Simulation summary

AgInTe2 in P-4m2 by r2SCAN → energy relative to the I-42d structure 11.04 meV/atom
Fr6H2BrCl3 in Cm by HSE06 → computed band gap 3.55 eV
C3Ge2Si5 in I-4m2, +0.8% (001) biaxial strain by PET-OMAD-S (machine-learned potential) → energy relative to the unstrained cell 0.678 meV/atom, mean in-plane stress, positive in tension 0.988 GPa
SrMnGe in P4/nmm by PBEsol+SOC → density of states within about 0.2 eV of the Fermi level 0.671 states/eV per atom, largest spin moment on one atom 2.287 μB, largest orbital moment on one atom, in size 0.026 μB [observed: ordered moment = 3.29 μB (for Mn, at a low temperature, by neutron diffraction)]